Simulation summary

S₁₀Sn₄Ti, Cl_S center (site 1 of 5) in a sheet, with 10% chlorine / r²SCAN / calculated largest energy gap near the Fermi level 1.062 eV / calculated energy of the lowest unoccupied state relative to the highest occupied state 0.000 eV
BaSrF2Cl2 in Imma, I substituting for Cl (9-fold site), 1 in 8 / HSE06@PBE / calculated largest energy gap near the Fermi level 6.235 eV / calculated energy of the lowest unoccupied state relative to the highest occupied state 6.235 eV
Al₂GaInN₄ in Pm, no. 6, Al_In× center, 32-atom supercell / GGA-PBE / calculated largest energy gap near the Fermi level 1.687 eV / calculated energy of the lowest unoccupied state relative to the highest occupied state 1.687 eV
B1 ClLi, Mg_Li center, substitution level 1/16 / GGA-PBE / calculated largest energy gap near the Fermi level 5.548 eV / calculated energy of the lowest unoccupied state relative to the highest occupied state 0.000 eV; vs experiment: undoped ClLi (rock-salt, Fm-3m): band gap = 9.5 eV (approximate)
AlGaIn₂O₆ in P6̄m2, no. 187, Al_In× center, 30-atom supercell / GGA-PBE / calculated largest energy gap near the Fermi level 1.841 eV / calculated energy of the lowest unoccupied state relative to the highest occupied state 1.841 eV
Ga2AlPAs2 in Imm2 / PBE0@PBE / calculated largest energy gap near the Fermi level 2.652 eV / calculated energy of the lowest unoccupied state relative to the highest occupied state 2.652 eV
Mg₂S₃SeZn₂ in P3m1, no. 156, +1.6% biaxial strain in the (0001) plane, indexed on the ordered cell / GGA-PBEsol / calculated largest energy gap near the Fermi level 1.827 eV / calculated energy of the lowest unoccupied state relative to the highest occupied state 1.827 eV
CrNa₂O₄ in Cmcm, no. 63, Liᵢ× center, 28-atom supercell / GGA-PBE / calculated largest energy gap near the Fermi level 2.680 eV / calculated energy of the lowest unoccupied state relative to the highest occupied state 0.000 eV
CuKS₄Y₂ in Cmcm, no. 63, Pb_Cu center, substitution level 1/4 / r²SCAN / calculated largest energy gap near the Fermi level 1.081 eV / calculated energy of the lowest unoccupied state relative to the highest occupied state 0.000 eV
Hg6Si2O7 in C2/m, Cd substituting for Hg (site 2 of 2), 16.7% Cd / PBEsol+D3(BJ) / calculated largest energy gap near the Fermi level 1.063 eV / calculated energy of the lowest unoccupied state relative to the highest occupied state 1.063 eV
ordered Mo₀.₅W₀.₅Se₂ in P3̄m1, no. 164 / r²SCAN / calculated largest energy gap near the Fermi level 0.901 eV / calculated energy of the lowest unoccupied state relative to the highest occupied state 0.901 eV; vs experiment: Mo0.5W0.5Se2 (monolayer, P63/mmc): optical gap = 1.63 eV (monolayer, 12 K, photoluminescence)
fergusonite NbO₄Y, N_O center (3-fold site), with 12.5% nitrogen / optB86b-vdW / calculated largest energy gap near the Fermi level 2.326 eV / calculated energy of the lowest unoccupied state relative to the highest occupied state 0.428 eV; vs experiment: undoped NbO4Y (C2/c): optical gap = 4.3 eV (luminescence excitation spectrum)
InGaSe2 in P-6m2 / PBE+D3(BJ) / calculated largest energy gap near the Fermi level 0.403 eV / calculated energy of the lowest unoccupied state relative to the highest occupied state 0.403 eV
ordered MoS₁.₅Se₀.₅ in Pm, no. 6, Va_Mo× center (next to 4 S and 2 Se), 36-atom supercell / r2SCAN+D3(BJ) / calculated largest energy gap near the Fermi level 0.551 eV / calculated energy of the lowest unoccupied state relative to the highest occupied state 0.196 eV; vs experiment: MoS1.5Se0.5 (alloy, P63/mmc): optical gap = 1.79 eV (1 layer, photoluminescence)
GeMgP₂ in Pna2₁, no. 33 / HSE / calculated largest energy gap near the Fermi level 2.158 eV / calculated energy of the lowest unoccupied state relative to the highest occupied state 2.158 eV; vs experiment: GeMgP2 (sphalerite, F-43m): band gap = 2.0 eV
Ga2AlP3 in C222, Si substituting for Ga (site 1 of 3), 1 in 8 / GGA-PBE / calculated largest energy gap near the Fermi level 1.286 eV / calculated energy of the lowest unoccupied state relative to the highest occupied state 0.000 eV
corundum-type In2O3 in R-3c, Pb substituting for In, 1 in 12 / GGA-PBE / calculated largest energy gap near the Fermi level 0.382 eV / calculated energy of the lowest unoccupied state relative to the highest occupied state 0.000 eV; vs experiment: undoped In2O3 (corundum (α), R-3c): optical gap = 3.7 eV
Ba₂Sb₂Zn in C2/c, no. 15, Hg_Zn center, substitution level 1/6 / HSE06@PBE / calculated largest energy gap near the Fermi level 0.618 eV / calculated energy of the lowest unoccupied state relative to the highest occupied state 0.618 eV
W4S7Te in P3m1, P substituting for S (site 2 of 7), 1 in 21 / GFN1-xTB (tight binding) / calculated largest energy gap near the Fermi level 0.329 eV / calculated energy of the lowest unoccupied state relative to the highest occupied state 0.000 eV
BeZn5O6 in P31m / GGA-PBE / calculated largest energy gap near the Fermi level 1.233 eV / calculated energy of the lowest unoccupied state relative to the highest occupied state 1.233 eV
ordered Ge₁.₅Si₁.₅N₄ in P6̄, no. 174 / HSE06@PBE / calculated largest energy gap near the Fermi level 4.744 eV / calculated energy of the lowest unoccupied state relative to the highest occupied state 4.744 eV
wurtzite BeO, Oᵢ× center, 36-atom supercell / HSE06@PBE / calculated largest energy gap near the Fermi level 8.426 eV / calculated energy of the lowest unoccupied state relative to the highest occupied state 8.426 eV; vs experiment: undoped BeO (P63mc): band gap = 10.6 eV
Al₂Ga₂O₈Sn in C2/m, no. 12 / r2SCAN+D3(BJ)-ATM / calculated largest energy gap near the Fermi level 3.773 eV / calculated energy of the lowest unoccupied state relative to the highest occupied state 3.773 eV
InN₃Sc₂ in Immm, no. 71, Va_Sc× center, 30-atom supercell / LDA / calculated largest energy gap near the Fermi level 1.566 eV / calculated energy of the lowest unoccupied state relative to the highest occupied state 0.000 eV